Calculated properties

Q: What does GGA-PBEsol give for CdGe3C2 (P3m1) (at 5 GPa)?
A: The theoretical electronic band gap is 0.00 eV.

Task: estimate the PET-MAD-S 1.6 (machine-learned potential) result for AuAgCu2 (I4/mmm).
Answer: elastic stiffness c44 61.67 GPa, Poisson's ratio (Hill) 0.364, polycrystalline longitudinal elastic wave velocity v_l 3.741 km s⁻¹, transverse wave speed c_T in a polycrystalline solid 1.728 km s⁻¹ and Debye temperature from elastic constants 237.7 K

Task: estimate the mBEEF result for Ga3AlPSb3 (Cm) (remark: doubtful: it includes the strain energy of another functional's geometry).
Answer: formation enthalpy -0.25 eV atom⁻¹

Task: estimate the PET-OMat-S (machine-learned potential) result for TiNbSnC (P-3m1) (remark: without LO-TO splitting).
Answer: highest Γ-point phonon frequency 616 1/cm

Q: What does HSE give for PbSe (P21/m) (at 1.5 GPa)?
A: The theoretical lowest direct bandgap is 0.794 eV.
Measurements on PbSe (rocksalt, Fm-3m) at ambient pressure find a smallest direct gap of 0.29 eV (300 K).

Q: What does PET-OMAD-S (machine-learned potential) give for TiTaNbAl (F-43m) (on the lattice of TiTaMoAl) (remark: without LO-TO splitting)?
A: The highest Γ-point phonon frequency is 334 1/cm.

Task: estimate the ωB97X result for Te4As3PI4 (P3m1) (+2.4% uniaxial strain along [1-100], other dimensions held).
Answer: theoretical lowest direct bandgap 4.856 eV

Task: estimate the HSE result for LaNi2Mg (R-3m).
Answer: theoretical electronic band gap 0.00 eV

Q: What does GAM give for SnGe4Se6 (C2/m)?
A: The volume per atom is 30.0 Å³ per atom.

Q: What does LDA give for YMoSn (P4/nmm)?
A: The theoretical electronic band gap is 0.00 eV.

Q: What does HSE give for stannite CZTSe?
A: The theoretical electronic band gap is 0.71 eV.
Experiment gives Cu2ZnSnSe4 (kesterite, I-4) a band gap of 1.0 eV (approximate value).

Q: What does r²SCAN give for CdZnSnSe4 (I-4) (remark: without LO-TO splitting)?
A: The highest Γ-point phonon frequency is 241 1/cm.

Task: estimate the PET-OMat-S (machine-learned potential) result for CaPb2SnTe4 (P2/m).
Answer: frequency of the lowest Γ-point optical mode (negative values denote imaginary frequencies) 12.03 1/cm

Q: What does GGA-PBEsol give for Ta2V2CN (P3m1)?
A: The volume per atom is 12.0 Å³ per atom.

Task: estimate the LDA result for CdGa2S4 (cadmium thiogallate) (P-42m).
Answer: theoretical electronic band gap 1.71 eV
As measured, CdGa2S4 (I-4) has a band gap of 3.58 eV (300 K).

Task: estimate the LDA result for AlNbO4 (I41md).
Answer: orientationally averaged effective hole mass (harmonic average) 1.751 m_0

Q: What does r²SCAN+D3(BJ)-ATM give for Nb2Mo2CN3 (Pm)?
A: The electronic DOS in a window of about ±0.2 eV centered on the Fermi energy is 0.242 states/eV per atom.

Q: What does HSE give for PtAu (Pmmn)?
A: The electronic DOS in a window of about ±0.2 eV centered on the Fermi energy is 0.627 states/eV per atom and the average v_F is 5.291 10⁵ m/s.

Q: What does GGA-PBEsol give for HfSnO4 (Cmmm) (at 9 GPa)?
A: The volume per atom is 11.8 Å³ per atom.

Task: estimate the r²SCAN result for Sc3TiCu4 (P4/mmm).
Answer: electronic DOS in a window of about ±0.2 eV centered on the Fermi energy 0.706 states/eV per atom, spin polarization around the Fermi energy 10.60 % and largest single-site spin moment (m_max) 0.727 Bohr magnetons

Task: estimate the MS2 result for ordered ScSe0.5S0.5 (R-3m).
Answer: electronic DOS in a window of about ±0.2 eV centered on the Fermi energy 0.474 states/eV per atom, average v_F 4.328 10⁵ m/s and E − E(R3m) 16.29 meV per atom

Q: What does LAK give for NaCdCl3 (Pm-3m)?
A: The theoretical electronic band gap is 2.99 eV.

Q: What does GGA-PBEsol give for Ti4MoWAl6 (C2/m) (remark: without LO-TO splitting)?
A: The highest Γ-point phonon frequency is 366 1/cm.

Q: What does SevenNet-0 (machine-learned potential) give for MnRh2Al3 (P4/mmm) (remark: without LO-TO splitting)?
A: The highest Γ-point phonon frequency is 363 1/cm.

Q: What does r²SCAN give for WMo2O8 (P-3m1) (-3% biaxial strain in the (0001) plane)?
A: The theoretical electronic band gap is 0.00 eV.

Q: What does r²SCAN+D3(BJ)-ATM give for ordered Hf0.75Zr0.25O2 (P1)?
A: The electron band mass is 1.95 m_0.

Q: What does HSE give for Na2HfSO6 (R-3) (remark: without LO-TO splitting)?
A: The highest Γ-point phonon frequency is 956 1/cm.

Q: What does r²SCAN+rVV10 give for HfZrNbTe6 (P3m1) (-1.6% biaxial strain in the (0001) plane)?
A: The frequency of the lowest Γ-point optical mode (negative values denote imaginary frequencies) is 19.91 1/cm.

Task: estimate the MACE-MPA-0 (machine-learned potential) result for Ti2TaZrN4 (I4/mmm) (remark: without LO-TO splitting).
Answer: highest Γ-point phonon frequency 578 1/cm

Task: estimate the GGA-PBEsol result for ordered In0.2Al0.8Sb (I-4).
Answer: transverse wave speed c_T in a polycrystalline solid 2.438 km s⁻¹ and Debye temperature from elastic constants 259.7 K

Q: What does optB88-vdW+SOC give for Ta3PtN (Pm-3m) (on the lattice of V3PtN)?
A: The electronic DOS in a window of about ±0.2 eV centered on the Fermi energy is 0.592 states/eV per atom.

Q: What does r²SCAN give for NaCdP (P4/nmm)?
A: The formation enthalpy is -0.41 eV atom⁻¹.